Simulation summary

GaOF (space group Pnma, orthorhombic) by DFT-r2SCAN → volume 11.3 Å³ per atom
PdLi2P2O7 (space group Imma, orthorhombic) by G0W0 from r2SCAN, before the exciton → calculated band gap by G0W0, before the exciton 4.02 eV
BaSi6N8 (space group Imm2, orthorhombic) by DFT-r2SCAN → bulk modulus 171 GPa
Ga3Co2La3(001) surface (space group C2/m, monoclinic), spin-unpolarized by DFT-PBEsol → surface energy 1.02 J/m²
Th3P4-type Zr3N4 by DFT-r2SCAN → shear modulus 110 GPa, Young's modulus 278 GPa [experiment: Zr3N4 (Pnma): Young's modulus 171.5 GPa (film, mean of five paired hardness and modulus readings)]
Al2As2Te5 (space group P-3m1, trigonal) by vdW-DF-cx → net moment 0.00 μB per atom
olivine-type CaYGaO4 (space group Pnma) by DFT-r2SCAN → net moment 0.00 μB per atom
AlCd2CuSe4 (space group I-42m, tetragonal) by DFT-r2SCAN → density 5.24 g/cm³, energy above competing phases 15 meV/atom, cohesive energy 3.21 eV/atom
monoclinic WZnO4 by DFT-r2SCAN → density 7.90 g/cm³, energy above competing phases -55 meV/atom, cohesive energy 5.59 eV/atom [experiment: density 7.8 g/cm³ (experimental density)]
Mn2SbO6P (space group Pnma, orthorhombic) by DFT-HSE06 → narrowing of the HSE06 gap on aligning the spins 0.29 eV, HSE06 gap with parallel spins 3.48 eV
Li2KBO3 (space group Pnma, orthorhombic) by DFT-r2SCAN → density 2.28 g/cm³, energy above competing phases -4 meV/atom, cohesive energy 5.00 eV/atom [experiment: density 2.2 g/cm³ (single crystal, directly measured density)]
SrLiP (space group P63/mmc, hexagonal) by derived from diffusion Monte Carlo on cohesion (with LDA's fixed nodes) and from the RPA on formation and cohesion (on r2SCAN's orbitals) → shortfall of the RPA's cohesive energy 0.12 eV per atom
Ni2Sr3O6 (space group I4/mmm, tetragonal) by DFT-r2SCAN → volume 13.1 Å³ per atom
ZnO (space group F-43m) by DFT-HSE06 → energy of formation -1.53 eV per atom [experiment: ZnO (wurtzite, P63mc): formation enthalpy -350.5 kJ/mol (298.15 K)]
Sn4Fe2LiNaO12 (space group C2, monoclinic) by derived from the RPA on the spins' coupling (on r2SCAN+U's orbitals) → lead of the best antiparallel order over parallel spins by the RPA 8.7 meV per magnetic atom
Rh5BaP3(001) surface (space group Cmcm, orthorhombic) by DFT-r2SCAN → surface energy 1.31 J/m²